{"compound": "PtS", "space_group": "P42/m", "system": "B incorporated on the Pt sublattice (B_Pt) (site 1 of 3), substituted fraction x = 1/16", "method": "r2SCAN", "net spin moment of the cell [μB]": 1, "largest spin moment on one atom [μB]": 0.401}
{"compound": "ZrMgN2(101)", "space_group": "I41/amd", "system": "4.0 Å thick layer", "method": "TM", "calculated smallest direct gap [eV]": 1.807}
{"compound": "monoclinic WNiO4", "system": "Se incorporated on the O sublattice (Se_O) (next to 1 Ni and 2 W), substituted fraction x = 1/16", "experiment": "WNiO4 (P2/c): optical gap = 3.0 eV (from a Tauc plot that assumes an indirect gap, at room temperature, by optical absorption, on a platelet of compacted powder)", "method": "r2SCAN", "remark": "not the ground state", "calculated widest gap near the Fermi level [eV]": 1.097, "calculated gap between filled and empty levels [eV]": 1.097}
{"compound": "Mg6W3O14N", "space_group": "P1", "system": "far pair", "method": "r2SCAN", "remark": "doubtful: the reference from which the result counts may be unsound", "interaction energy of the pair (negative for attraction) [eV]": 0.373}
{"compound": "TeSe2", "space_group": "R-3m", "system": "two-dimensional crystal, thickness of 5 layers", "method": "HSE06+D3", "ionization potential [eV]": 5.75}
{"compound": "NbTaHf(11-20)", "space_group": "P3m1", "system": "9.4 Å thick layer", "method": "r2SCAN+SOC", "remark": "doubtful: it includes the strain energy of another functional's geometry", "surface energy [J/m²]": 2.18}
{"compound": "wolframite-type WMgO4(001)", "space_group": "P2/c", "system": "4.9 Å thick layer", "method": "PET-OMat-S (machine-learned potential)", "surface energy [J/m²]": 0.99}
{"compound": "AlIn5N2As4", "space_group": "P3m1", "method": "r2SCAN", "lattice constant a [Å]": 3.999, "lattice constant c [Å]": 19.78}